Calculated properties

Calculations on Sc2ZnGeN4 (space group No. 82) ((110) biaxial strain, ε = +0.8%) with r2SCAN meta-GGA yield a lattice parameter c of 9.426 Å, a volumetric mass density of 4.551 g/cc, a mean nearest-neighbour distance of 1.959 Å, a shortest N–neighbor distance in the first coordination shell of 1.883 Å, a maximum first-shell bond length around nitrogen of 2.111 Å and an ε_⊥ (normal to the (110) plane) of -0.788 %.
With r2SCAN meta-GGA, we obtain for NaMg2AlS4 (space group I-42m) (-2.4% biaxial strain in the (100) plane) a lattice parameter c of 9.907 Å, a volumetric mass density of 2.126 g/cc, a mean nearest-neighbour distance of 2.350 Å, a shortest Mg–neighbor distance in the first coordination shell of 2.444 Å, a maximum first-shell bond length around magnesium of 2.460 Å and an ε_⊥ (normal to the (100) plane) of 2.487 %.
Calculations on ScHfTaO6 (space group No. 102) (under uniaxial strain of +3% in the [100] direction) with r2SCAN meta-GGA yield a lattice parameter c of 9.445 Å, a volumetric mass density of 7.590 g/cc, a mean nearest-neighbour distance of 2.017 Å, a shortest Sc–neighbor distance in the first coordination shell of 2.114 Å, a maximum first-shell bond length around scandium of 2.127 Å and a mean lateral strain ε_lat of -1.119 %.
With DFT (PBEsol), we obtain for MgFeNi2C (space group No. 123) (under uniaxial strain of -1% in the [100] direction) a lattice parameter c of 3.710 Å, a volumetric mass density of 6.607 g/cc, a mean nearest-neighbour distance of 2.023 Å, a shortest Mg–neighbor distance in the first coordination shell of 2.635 Å, a maximum first-shell bond length around magnesium of 2.665 Å and a mean lateral strain ε_lat of 0.202 %.
Calculations on MgB2GeN4 (space group No. 121) (under uniaxial strain of +2.4% in the [100] direction) with r2SCAN meta-GGA yield a lattice parameter c of 8.366 Å, a volumetric mass density of 4.240 g/cc, a mean nearest-neighbour distance of 1.711 Å, a shortest Ge–neighbor distance in the first coordination shell of 1.854 Å, a maximum first-shell bond length around germanium of 1.854 Å and a mean lateral strain ε_lat of -0.700 %.
With r2SCAN meta-GGA, we obtain for Ga2S2Te (space group I41md) (-3% uniaxial strain along [100]) a lattice parameter c of 10.30 Å, a volumetric mass density of 4.301 g/cc, a mean nearest-neighbour distance of 2.346 Å, a shortest Te–neighbor distance in the first coordination shell of 2.543 Å, a maximum first-shell bond length around tellurium of 2.563 Å and a mean lateral strain ε_lat of 0.568 %.
With r2SCAN meta-GGA, we obtain for Mg2Y3Sc (space group No. 123) (under uniaxial strain of +3% in the [100] direction) a lattice parameter c of 11.93 Å, a volumetric mass density of 3.506 g/cc, a mean nearest-neighbour distance of 3.324 Å, a shortest Y–neighbor distance in the first coordination shell of 3.315 Å, a maximum first-shell bond length around yttrium of 4.070 Å and a mean lateral strain ε_lat of -1.161 %.
As measured, unstrained ZrTe2 (P-3m1) has a density of 6.38 g/cm³. With r²SCAN+D3(BJ), we obtain for ZrTe2 (space group No. 166) (under uniaxial strain of +2.4% in the [11-20] direction) a lattice parameter c of 20.80 Å, a volumetric mass density of 5.916 g/cc, a mean nearest-neighbour distance of 2.899 Å, a shortest Te–neighbor distance in the first coordination shell of 2.899 Å, a maximum first-shell bond length around tellurium of 2.917 Å and a mean lateral strain ε_lat of -0.490 %.
Measurements on unstrained MgB2 (P6/mmm) find a density of 2.57 g/cm³. Measurements on unstrained MgB2 (hexagonal, P6/mmm) find a = 3.086, c = 3.521 Å. Calculations on AlB2-type MgB2 (under uniaxial strain of +1.5% in the [11-20] direction) with r2SCAN meta-GGA yield a lattice parameter c of 3.514 Å, a volumetric mass density of 2.630 g/cc, a mean nearest-neighbour distance of 2.011 Å, a shortest Mg–neighbor distance in the first coordination shell of 2.491 Å, a maximum first-shell bond length around magnesium of 2.509 Å and a mean lateral strain ε_lat of -0.132 %.
Calculations on Ni2AuCd (space group No. 123) (under uniaxial strain of +0.5% in the [100] direction) with r2SCAN meta-GGA yield a lattice parameter c of 3.421 Å, a volumetric mass density of 12.46 g/cc, a mean nearest-neighbour distance of 2.659 Å, a shortest Ni–neighbor distance in the first coordination shell of 2.659 Å, a maximum first-shell bond length around nickel of 2.884 Å and a mean lateral strain ε_lat of -0.222 %.
As measured, unstrained AuSn (NiAs type, P63/mmc) has a = 4.31, c = 5.5 Å (composition may deviate from nominal). As measured, unstrained AuSn (δ, NiAs type, P63/mmc) has a density of 11.74 g/cm³. With r2SCAN meta-GGA, we obtain for δ-AuSn (space group P63/mmc) (+2% uniaxial strain along [1-100]) a lattice parameter c of 5.574 Å, a volumetric mass density of 11.36 g/cc, a mean nearest-neighbour distance of 2.834 Å, a maximum first-shell bond length around gold of 2.890 Å and a mean lateral strain ε_lat of -0.746 %.
Measurements on unstrained Pt2Si (ZrH2 type, I4/mmm) find a = 3.93, c = 5.92 Å. Measurements on unstrained Pt2Si (α, ZrH2 type, I4/mmm) find a density of 15.196 g/cm³ (at 34 at.% Si, X-ray density). Calculations on Pt2Si (space group No. 139) ((100) biaxial strain, ε = +1.2%) with r2SCAN meta-GGA yield a lattice parameter c of 6.036 Å, a volumetric mass density of 14.84 g/cc, a mean nearest-neighbour distance of 2.466 Å, a shortest Si–neighbor distance in the first coordination shell of 2.466 Å, a maximum first-shell bond length around silicon of 2.496 Å and an ε_⊥ (normal to the (100) plane) of -1.397 %.
Experimentally, KNO3 (R3m) has a = 5.433, c = 8.825 Å (single crystal, 123 K, single-crystal X-ray diffraction). Calculations on KNO3 (space group No. 160) with r2SCAN meta-GGA (remark: doubtful) yield a lattice parameter c of 8.693 Å.
With r2SCAN meta-GGA, we obtain for Pb4Ir2Pt2C3N (space group No. 69) (remark: doubtful: two programs disagree under PBEsol) a lattice parameter c of 15.80 Å.
Calculations on Ga2AlBP4 (space group No. 156) ((10-10) biaxial strain, ε = -1.5%) with HSE06 hybrid DFT yield a lattice parameter c of 12.16 Å, a volumetric mass density of 3.508 g/cc, a mean nearest-neighbour distance of 2.199 Å, a shortest B–neighbor distance in the first coordination shell of 1.973 Å, a maximum first-shell bond length around boron of 2.246 Å and an ε_⊥ (normal to the (10-10) plane) of 0.924 %.
As measured, unstrained Ti2Pd (C11b, I4/mmm) has a = 3.09, c = 10.04 Å. With r2SCAN meta-GGA, we obtain for MoSi2-type Ti2Pd (space group No. 139) ((100) biaxial strain, ε = -4.5%) a lattice parameter c of 9.474 Å, a volumetric mass density of 7.324 g/cc, a mean nearest-neighbour distance of 2.700 Å, a shortest Pd–neighbor distance in the first coordination shell of 2.700 Å, a maximum first-shell bond length around palladium of 2.700 Å and an ε_⊥ (normal to the (100) plane) of 5.185 %.